Calculated properties

According to RPBE, δ-NbNi3 has a volume of 12.7 Å³ per atom. In the lab, it shows a volume of 12.44 Å³/atom (diffraction).